Calculated properties

compound & symmetry & theory & remark & ΔE_f [eV atom⁻¹] & experiment \\
\hline
Cs2AgSbI6 & P4/mmm & LDA & doubtful: it includes the strain energy of another functional's geometry & -1.1 & - \\
HfSiO4 (hafnium silicate) & P21, #4 & revPBE & doubtful: it includes the strain energy of another functional's geometry & -2.8 & HfSiO4 (I41/amd): formation enthalpy -3.542 eV/atom (powder, 298 K, drop solution calorimetry) \\
TeO2 (tellurium dioxide) & P212121, #19 & PBE+D3(BJ) & doubtful: it includes the strain energy of another functional's geometry & -1.1 & TeO2 (P41212): formation enthalpy -322.6 kJ/mol (298 K) \\
Rb2AuAlF6 & Fm-3m & PBEsol+D3 & - & -2.7 & - \\
V2Si3Ge & Amm2 & AM05 & - & -0.5 & - \\
Ca2ZrTiO6 & P4/mmm, #123 & PBEsol & - & -3.2 & - \\
GeBi2Te4 & R-3m, #166 & PET-MAD-S 1.6 (machine-learned potential) & - & 0.0 & formation enthalpy -149.8 kJ/mol (powder, 298 K, EMF of concentration cells) \\
MgZn2 & C2/c, #15 & PBE & - & 0.0 & MgZn2 (MgZn2 type (C14), P63/mmc): formation enthalpy -32.7 kJ/mol (298 K) \\